DFT results

formula & space group & case & functional & remark & volume [Å³ per atom] & experiment \\
\hline
Ge5C3 & R3m & at 2 GPa & PBEsol & - & 13.6 & - \\
orthorhombic Si11Sn & Pmm2 & - & GFN1-xTB (tight binding) & - & 22.6 & - \\
rhombohedral BrKO3 & R3m & - & PBE & - & 18.6 & volume = 16.95 Å³/atom (diffraction) \\
orthorhombic O2SeSnTi & Pmm2 & - & PET-MAD-S 1.6 (machine-learned potential) & doubtful: it relaxed to a cell whose proportions differ from the given one's by over 8% & 18.2 & - \\
tetragonal HfSeSi & P4/nmm & - & r²SCAN & - & 18.1 & volume = 18.27 Å³/atom (diffraction) \\
trigonal ordered HfS0.5Se1.5 & P3m1 & biaxially strained by +1% in the (0001) plane & MACE-MPA-0+D3(BJ) (machine-learned potential) & - & 23.7 & - \\
rhombohedral Li2O6TiW & R3 & -1.2% strain applied along the [0001] axis & PBE & - & 10.3 & - \\
LaB3O6 & C2/c & - & PET-OMAD-S (machine-learned potential) & - & 10.8 & volume = 10.53 Å³/atom (diffraction) \\
orthorhombic C2O6Sn & C222 & - & PBEsol & - & 12.0 & - \\
monoclinic Li5O5Ta & C2/m & -0.8% strain applied along the [100] axis & rSCAN & - & 9.6 & - \\
monoclinic ordered Ga0.75Al0.25P & Cm & biaxially strained by -1.5% in the (001) plane & GFN1-xTB (tight binding) & - & 21.8 & - \\
tetragonal GeMoSi & I4mm & biaxially strained by -0.75% in the (001) plane & PET-OMat-S (machine-learned potential) & - & 14.3 & - \\
monoclinic CuZr & Cm & biaxially strained by +2% in the (010) plane & EAM (force field) & doubtful: it relaxed to a cell whose proportions differ from the given one's by over 8% & 18.6 & - \\
rhombohedral SSeSn & R3m & +0.8% strain applied along the [1-100] axis & PBE & - & 26.9 & - \\
Sn2ZrTiO6 & P4mm & - & rSCAN & - & 13.6 & - \\
monoclinic ordered Zr0.5Ti0.5O2 & P2_1/m & at 5 gigapascals & PBE & - & 11.0 & - \\